N1 Nb2 O1 P1 (P2/m, No. 10) by PET-OMAD-S (machine-learned potential) -> shear modulus (Hill average) 46.70 GPa, Young's modulus (Hill average) 126.8 GPa
Co1 Ni4 Si10 (I4/mmm, No. 139), uniaxial [100] strain of -1% by DFT-LDA -> density of states within about 0.4 eV of the Fermi level 0.239 states/eV per atom
LuTe (Fm-3m), on the lattice of LuSe by DFT (PBEsol) -> bulk modulus 171 GPa
Ge1 Pd2 Pt2 Sn1 (Pmmm, No. 47) by SevenNet-l3i5 (machine-learned potential) -> shear modulus (Hill average) 23.95 GPa, Young's modulus (Hill average) 67.37 GPa, Poisson's ratio (Hill average) 0.407, longitudinal speed of sound in a polycrystal 3.572 km/s, transverse speed of sound in a polycrystal 1.417 km/s, elastic Debye temperature 180.9 K
Hf1 O8 Si1 Zr2 (C2/m, No. 12) by DFT (r2SCAN) -> formation energy -3.45 eV per atom
fct CoPt, ISPIN = 1 by DFT (PBEsol) -> computed band gap 0.00 eV [lab value: CoPt (phase not stated): band gap 0 eV (metallic, no gap)]
Ge2 N4 Si1 (Cc, No. 9), -3% [010] uniaxial strain, lateral dimensions fixed by DFT (PBEsol) -> energy relative to the unstrained cell 12.48 meV/atom, uniaxial stress, positive in tension -12.56 GPa
cubic SrRuO3 (Pm-3m), at 7.5 GPa by DFT (PBE) -> volume 11.9 Å³ per atom [lab value: SrRuO3 (Pnma) at ambient pressure: volume 12.08 Å³/atom (diffraction)]
CrO$_{3}$ (chromic anhydride) (Ama2, No. 40), uniaxial [001] strain of +1.5% by PBE+D3(BJ) -> lowest optical phonon at the zone centre (negative if imaginary) 68.95 cm⁻¹, mean electronic relative permittivity 4.149, long-wavelength refractive index (mean over directions) 2.037 [lab value: CrO3 (Ama2): refractive index 1.722 (film, at 248 nm)]
ZnIn$_{2}$S$_{4}$ (zinc thioindate), atomically thin sheet, ε$_{biax}$ = -2.4% in plane by PET-MAD-S 1.6 (machine-learned potential) -> lowest optical phonon at the zone centre (negative if imaginary) 13.47 cm⁻¹
hexagonal lanthanum sesquioxide (P$\bar{3}$m1, No. 164) by DFT (PBEsol) (remark: without LO-TO splitting) -> highest zone-center phonon frequency 438 cm⁻¹ [lab value: highest zone-centre phonon 408 cm⁻¹ (single crystal, Raman spectroscopy)]
C1 Si4 Sn1 (Cm, No. 8), -2.25% (010) biaxial strain, out-of-plane dimension fixed by DFT (PBEsol) (remark: doubtful) -> density of states within about 0.4 eV of the Fermi level 0.108 states/eV per atom
Al1 Ge2 O6 Ta1 (P4/mmm, No. 123) by DFT (PBE) -> mean electron effective mass 0.26 electron masses
In2Al4N3Sb3 (P3m1), at 2 GPa by r²SCAN+rVV10 -> change in volume -2.570 %
O6 Pb1 Sn1 Ti2 (P4/mmm, No. 123) by DFT (PBEsol) -> volume 11.9 Å³ per atom
R8 germanium (R$\bar{3}$, No. 148) by MACE-MPA-0 (machine-learned potential) -> bulk modulus 66 GPa [lab value: Ge (Fd-3m): bulk modulus 77.2 GPa]
Ag1 Ta3 (Pm$\bar{3}$m, No. 221) by DFT (r2SCAN) -> density of states within about 0.2 eV of the Fermi level 1.117 states/eV per atom, mean Fermi velocity 3.740 10⁵ m/s
InGaAlN3 (Cmc21) by MACE-MPA-0 (machine-learned potential) -> lowest optical phonon at the zone centre (negative if imaginary) 84.06 cm⁻¹
L10 NiFe (P4/mmm, No. 123), +1.5% isotropic strain within the (100) plane by SevenNet-l3i5 (machine-learned potential) -> lowest optical phonon at the zone centre (negative if imaginary) 172.7 cm⁻¹
L10 MnGa (P4/mmm) by DFT (PBE) -> net magnetic moment 1.24 μB per atom
PbCd2F6 (I4/mmm), -1.5% biaxial strain in the (001) plane by DFT (PBE) -> volume 14.7 Å³ per atom
PbSe (lead monoselenide) (P6$_{3}$/mmc, No. 194) by DFT-LDA -> mean electron effective mass 0.19 electron masses [lab value: PbSe (Fm-3m): electron mass 0.3 m_e (average weighted mass)]
Ba3 Hf1 O9 Ti2 (Pmm2, No. 25), uniaxial [010] strain of +1.6% by DFT (r2SCAN) -> mean electron effective mass 0.88 electron masses
Cr1 N2 Ta1 (R$\bar{3}$m, No. 166) by DFT-LDA -> net magnetic moment 0.44 μB per atom
Al1 N2 P1 (P3m1, No. 156) by DFT-LDA (remark: doubtful: it includes the strain energy of another functional's geometry) -> formation energy -0.56 eV per atom
inverse perovskite Ca$_{3}$PbO, uniaxial [110] strain of +2% by DFT (r2SCAN) -> volume 23.1 Å³ per atom [lab value: unstrained Ca3PbO (Pm-3m): volume 22.77 Å³/atom (diffraction)]
ZrSi$_{2}$ (zirconium disilicide) (Fddd, No. 70), -3% isotropic strain within the (001) plane by DFT (PBEsol) -> volume 15.4 Å³ per atom [lab value: unstrained ZrSi2 (Cmcm): volume 16.71 Å³/atom (diffraction)]
PtNiGeSi (Pmn21), +1.5% biaxial strain in the (100) plane by DFT (PBEsol) -> longest distance from Ni to its first shell of neighbours 2.960 Å, strain normal to the (100) plane -1.761 %
PdFeCo (I4mm) by DFT (PBE) -> volume 13.0 Å³ per atom
Ba2 O6 Ta1 Ti1 (P4/mmm, No. 123) by MACE-MPA-0 (machine-learned potential) -> bulk modulus 145 GPa
NiAs-type vanadium monophosphide by DFT (PBEsol) -> volume 13.0 Å³ per atom [lab value: volume 13.62 Å³/atom (diffraction)]
N2 Ti1 Zr1 (P4/mmm, No. 123) by DFT (r2SCAN) -> density of states within about 0.2 eV of the Fermi level 0.412 states/eV per atom, mean Fermi velocity 7.396 10⁵ m/s, shear modulus (Hill average) 170.9 GPa, Young's modulus (Hill average) 423.8 GPa, elastic constant C11 493.0 GPa, elastic constant C12 190.2 GPa